## SrBaSb4O12 (P2/m)
GGA-PBEsol results
calculated smallest direct gap: 2.984 eV

## GaAlO3 (R3c), ε = +1% along [0001], all other strain components zero
HSE06@PBE results
calculated smallest direct gap: 5.630 eV
expt.: GaAlO3 (alloy, R-3c): band gap = 6.45 eV (film, XPS energy-loss onset)

## PdNi3 (Pmm2)
LDA results
near-Fermi-level density of states (DOS, window half-width ≈ 0.2 eV): 1.952 states/eV per atom
mean Fermi velocity ⟨vF⟩: 1.750 10⁵ m/s
spin polarization P close to the Fermi level: -79.40 %
maximum local spin moment: 0.668 Bohr magnetons

## ZrWSSe3 (P3m1)
r²SCAN+rVV10 results
remark: doubtful
near-Fermi-level density of states (DOS, window half-width ≈ 0.2 eV): 0.143 states/eV per atom

## NbBiLi2O6 (R-3), at a pressure of 6 GPa
HSE06@PBE results
calculated smallest direct gap: 3.285 eV

## palladium (Fm-3m)
WC+SOC results
near-Fermi-level density of states (DOS, window half-width ≈ 0.2 eV): 2.180 states/eV per atom
mean Fermi velocity ⟨vF⟩: 2.739 10⁵ m/s

## FeSi-type RuGe
PBE0@PBE results
remark: doubtful: the step to a band edge, which was taken from another method's bands, may not hold here
calculated bandgap energy: 0.77 eV
expt.: band gap = 0.15 eV (B20 cubic, ceramic, electrical resistivity)

## L12 PtFe3 (Pm-3m)
GGA-PBEsol results
V/N: 12.4 Å3/atom
expt.: volume = 14.49 Å³/atom (diffraction)

## ReSTe (F-43m)
optB88-vdW results
remark: doubtful: the gap is so narrow that the bands may be crossed or inverted
calculated bandgap energy: 0.08 eV

## Zn4SSe2Te (Pm)
GGA-PBEsol results
heat of formation: -0.61 eV/atom

## PbSiGe2 (Pmm2), +1.6% uniaxial strain along [100]
PBE+SOC results
near-Fermi-level density of states (DOS, window half-width ≈ 0.2 eV): 0.081 states/eV per atom

## HfTiO4 (I-4m2), +3% uniaxial strain along [001]
RPBE results
strain energy Es: 4.268 meV atom⁻¹
σ (uniaxial, tension positive): 3.533 GPa